Calculated properties

PET-OMAD-S (machine-learned potential) predicts that ZrSn3Se8 (space group R-3m, No. 166) has a V/N of 26.0 Å³ per atom.

PBEsol predicts that NaAuRe2O8 (space group I-4, No. 82) (6 GPa) has a V/N of 12.3 Å³ per atom.

PBE gives Sr2ZrFeO6 (space group Fm-3m, No. 225) a V/N of 12.5 Å³ per atom.

PBE+D3(BJ) predicts that ordered SnS1.75Se0.25 (space group Cm, No. 8) (+3% (100) biaxial strain) has a V/N of 23.6 Å³ per atom.

revTPSS predicts that rutile-type tungsten(IV) oxide has a V/N of 11.2 Å³ per atom. When WO2 (P21/c) is measured, the volume is 11.09 Å³/atom (diffraction).

rigid-ion Morse (force field) gives ordered Ge0.5Sn0.5O2 (space group F-43m, No. 216) a V/N of 24.7 Å³ per atom.

PBE gives ZrCrN2 (space group P-6m2) a V/N of 10.3 Å³ per atom.

PBE gives SiO2 (space group C2221) (+2% biaxial strain in the (001) plane) a V/N of 16.4 Å³ per atom. In experiments on unstrained SiO2 (C2221), the volume is 15.08 Å³/atom (diffraction).

PBEsol predicts that La5ScO9 (space group R3, No. 146) has a V/N of 15.5 Å³ per atom.

LDA predicts that In4C2Ge (space group R3m, No. 160) has a V/N of 19.6 Å³ per atom.

PBEsol predicts that NbSi5C6 (space group P3m1, No. 156) has a V/N of 10.9 Å³ per atom.

rev-vdW-DF2 gives Al4Se3 (space group R-3m) a V/N of 20.2 Å³ per atom.

WC gives tetragonal lanthanum carbide (uniaxially strained by +0.8% along [001]) a V/N of 16.5 Å³ per atom. Measurements on unstrained LaC2 (I4/mmm) find a volume of 16.95 Å³/atom (diffraction).

PET-OMat-S (machine-learned potential) gives LiNbNCl (space group P-6m2, No. 187) (12 GPa) a V/N of 11.9 Å³ per atom.

PET-MAD-S 1.6 (machine-learned potential) gives GaAlAsBi (space group Pmm2, No. 25) a V/N of 27.3 Å³ per atom.

PBEsol gives ordered Si0.5Ge0.5 (space group Pmma, No. 51) a V/N of 21.3 Å³ per atom.

PBE+D3(BJ) gives Ag3Sb (space group P6_3/mmc, No. 194) a V/N of 20.7 Å³ per atom. In the lab, Ag3Sb (Pmm2) shows a volume of 18.93 Å³/atom (diffraction).

r²SCAN+D3(BJ) gives Zr4S3Se4Te (space group Cm) a V/N of 25.2 Å³ per atom.

r2SCAN gives YScBN3 (space group Imm2, No. 44) a V/N of 11.9 Å³ per atom.

PBEsol gives Ta6NbC7 (space group Immm, No. 71) (-2% (010) biaxial strain) a V/N of 10.6 Å³ per atom.

PBE predicts that NaNdO2 (space group I4_1/amd, No. 141) has a V/N of 15.5 Å³ per atom.

r²SCAN+D3(BJ) predicts that AlB5N3P3 (space group Amm2, No. 38) has a V/N of 14.6 Å³ per atom.

PBE+D3(BJ) predicts that In2Ga2SSe3 (space group P3m1, No. 156) (+1% (0001) biaxial strain) has a V/N of 26.4 Å³ per atom.

PBE+D3(BJ) gives LiPb (space group Pmmn, No. 59) a V/N of 23.1 Å³ per atom. When LiPb (R-3m) is measured, the volume is 22.21 Å³/atom (diffraction).